DFT results

crystal & symmetry & system & experimental value & functional & remark & volume [Å3/atom] \\
\hline
yttrium cobalt rhodium germanide (Y$_{2}$Co$_{2}$RhGe) & C2/m, no. 12 & - & - & DFT-PBEsol & - & 15.9 \\
scheelite-type BaMoO$_{4}$ & - & - & volume = 16.67 Å³/atom (298 K, diffraction) & PBEsol+U & - & 16.3 \\
ordered In$_{0.25}$Ga$_{0.75}$P$_{0.75}$Sb$_{0.25}$ & P3m1, no. 156 & biaxial ε$_{∥}$ = +1.6%, (11-20) plane & - & DFT-HSE06 & - & 24.3 \\
bismuth bromide (BiBr$_{3}$) & C2/m, no. 12 & biaxial ε$_{∥}$ = +0.5%, (001) plane & unstrained BiBr3 (C2/m): volume = 36.37 Å³/atom (diffraction) & r2SCAN+rVV10 & - & 35.5 \\
Pd2AuSn2 & P-3m1 & - & - & DFT-r2SCAN & - & 19.8 \\
wurtzite-derived Mg$_{2}$SbN$_{3}$ & Cmc2$_{1}$, no. 36 & -0.8% [001] uniaxial strain & - & DFT-PBEsol & - & 13.5 \\
GaAl2Sb3 & C222 & - & - & DFT-PBEsol & - & 29.1 \\
Rb2In4IClBr4 & Cmmm & - & - & r2SCAN0 & - & 39.1 \\
CaAg2 & Imma & -1.5% biaxial strain in the (010) plane & unstrained CaAg2 (Imma): volume = 23.05 Å³/atom (diffraction) & DFT-PBEsol & - & 21.9 \\
NbVRh$_{2}$Pt$_{2}$Zn$_{2}$ & C222, no. 21 & - & - & SevenNet-l3i5 (machine-learned potential) & - & 14.9 \\
ordered Ba$_{0.25}$Sr$_{0.75}$O & Pm-3m, no. 221 & biaxial ε$_{∥}$ = -1%, (001) plane & - & optB88-vdW & - & 18.2 \\
Ba4P2O & Cmce & -1% biaxial strain in the (001) plane & - & DFT-PBEsol & - & 30.3 \\
SnPAsO$_{6}$ & P312, no. 149 & - & - & DFT-PBEsol & - & 11.7 \\
scandium silver oxide (ScAgO$_{2}$) & P6$_{3}$/mmc, no. 194 & biaxial ε$_{∥}$ = -1%, (0001) plane & - & vdW-DF-cx & - & 13.5 \\
Fr$_{2}$AgBiBr$_{5}$Cl & I4mm, no. 107 & - & - & DFT-r2SCAN & - & 36.0 \\
ordered In$_{0.5}$Ga$_{0.25}$Al$_{0.25}$N & Pm, no. 6 & - & - & DFT-r2SCAN & - & 13.2 \\
Nb5W3 & P4/mmm & - & - & DFT-HSE06 & - & 16.9 \\
CaPbF6 & R-3 & - & - & DFT (LDA) & doubtful: it relaxed to a cell whose proportions differ from the given one's by over 8% & 14.6 \\
LaAu$_{4}$ZnIn intermetallic & I-4m2, no. 119 & - & - & GAM & - & 21.7 \\
cesium lanthanum oxide (CsLaO$_{2}$) & R3m, no. 160 & - & - & DFT-PBEsol & - & 20.6 \\
ordered Mg$_{0.8}$Zn$_{0.2}$O & R-3m, no. 166 & - & - & AM05 & - & 9.5 \\
nickel palladium sulfide (Ni$_{2}$PdS$_{4}$) & Cmmm, no. 65 & under an applied pressure of 12 GPa & - & PET-MAD-S 1.6 (machine-learned potential) & - & 14.0 \\
Pb2GeO4 & P1 & - & - & vdW-DF3-opt1 & - & 16.2 \\
WTaRu$_{6}$ intermetallic & P-6m2, no. 187 & - & - & DFT-PBEsol & - & 14.1 \\
lutetium indium germanide (Lu$_{2}$InGe) & Amm2, no. 38 & - & - & SevenNet-0 (machine-learned potential) & - & 24.1 \\
Pb$_{3}$CdSSe$_{3}$ & Cm, no. 8 & - & - & DFT-HSE06 & - & 27.1 \\
PbSi$_{4}$C$_{5}$ & I-4, no. 82 & - & - & DFT-PBEsol & - & 11.5 \\
magnesium lanthanum copper phosphide (MgLaCuP$_{2}$) & P3m1, no. 156 & biaxial ε$_{∥}$ = -1.6%, (11-20) plane & - & PBEsol+D3(BJ) & - & 19.0 \\
gallium telluride (Ga$_{2}$Te$_{5}$) & I4/m, no. 87 & +1.5% [100] uniaxial strain & - & HSE12 & - & 33.0 \\
Mg$_{3}$BiClI$_{2}$ & Pm, no. 6 & - & - & DFT-HSE06 & - & 37.7 \\
potassium tin bromide (KSnBr$_{3}$) & R3c, no. 161 & - & - & DFT-PBEsol & - & 36.0 \\
Zr$_{4}$InB$_{2}$Se & P-6m2, no. 187 & - & - & DFT-PBEsol & - & 18.1 \\